[HSE06] Li3VO4 (C2/m), on the lattice of Li3NbO4: calculated band gap = 2.61 eV; vs experiment: unstrained Li3VO4 (Pmn21): optical gap 3.87 eV (single crystal, UV-visible transmission edge)
[r2SCANh] C3H3IN2O3 (P21/m): calculated smallest direct gap = 3.711 eV